DFT results

Hf3NbB4 (space group Amm2, No. 38) | r²SCAN | volume: 12.5 Å³ per atom
ordered ZnTe0.75Se0.25 (space group P-43m, No. 215) | r²SCAN | volume: 27.1 Å³ per atom
Cu3TaTe2S2 (space group Cmm2, No. 35) | HSE06+D3 | volume: 22.2 Å³ per atom
Mn3Co4Ga (space group Im-3m, No. 229) | r²SCAN | volume: 11.4 Å³ per atom
LiAg7Ga8O16 (space group C2/m) | r2SCANh | volume: 11.8 Å³ per atom
MgZr(PO4)2·4H2O (space group P-1, No. 2) | r2SCAN+rVV10 | volume: 9.6 Å³ per atom [measured: volume 9.85 Å³/atom (diffraction)]
C1b MnAuSn | r²SCAN | volume: 21.3 Å³ per atom
ZrNiGe (space group Pnma, No. 62) | r²SCAN | volume: 15.5 Å³ per atom
Mn5Ge (space group P-3m1, No. 164) | r²SCAN | volume: 14.7 Å³ per atom
Sc3Zr2N4 (space group C2/m, No. 12) | r²SCAN | volume: 13.1 Å³ per atom
Sr6CdZr(BO3)6 (space group R-3, No. 148) | r²SCAN | volume: 12.6 Å³ per atom
Zn15OsO16 (space group P1, No. 1) | r²SCAN | volume: 12.0 Å³ per atom